With DFT (PBEsol), we obtain for TiRhPtCu (Pmmm) (at a pressure of 6 GPa) a volume of 13.3 Å³/atom.
Calculations on HfCuSiAs (P4/nmm) with DFT (LDA) yield a volume of 15.2 Å³/atom.
With DFT (r2SCAN), we obtain for ZnHfN2 (P3m1) a volume of 12.0 Å³/atom.
With EAM (force field), we obtain for bcc Fe a volume of 11.6 Å³/atom. When it is measured, the volume is 11.84 Å³/atom (diffraction).
With SG4, we obtain for LiAgCrO4 (I-4) (ε_[001] = +3.6%, uniaxial) a volume of 14.5 Å³/atom.
With DFT (r2SCAN), we obtain for Rb5CuO2Te (P4/mmm) a volume of 32.9 Å³/atom.
Calculations on CdPb4S3Se2 (I4/mmm) with DFT (LDA) yield a volume of 25.5 Å³/atom.
With MACE-MPA-0+D3(BJ) (machine-learned potential), we obtain for Xe (Im-3m) a volume of 63.9 Å³/atom.
With DFT (r2SCAN), we obtain for NbRu2Co (Pmm2) a volume of 13.6 Å³/atom.
With rev-vdW-DF2, we obtain for C5N4 (R3c) (ε_biax = +2% in the (11-20) plane) a volume of 14.5 Å³/atom.
With DFT (r2SCAN), we obtain for Cu4ZnHgSn2Se6Te2 (Cm) (ε_[010] = +3%, uniaxial) a volume of 25.5 Å³/atom.
With DFT (PBEsol), we obtain for Cd3ZnS2Te2 (R3m) (ε_biax = -1% in the (0001) plane) a volume of 27.3 Å³/atom.
Calculations on COSe (R3m) (at a pressure of 1 GPa) with rVV10 yield a volume of 20.4 Å³/atom.
Calculations on Fe5Ge2 (Ibam) with DFT (PBEsol) yield a volume of 11.9 Å³/atom.
With hybrid DFT (HSE06), we obtain for Mo3Ru3AgAl (Pmm2) a volume of 14.7 Å³/atom.
With WC, we obtain for Ag3Sn (Fm-3m) a volume of 18.5 Å³/atom. Measurements on Ag3Sn (Pmmn) find a volume of 18.49 Å³/atom (diffraction).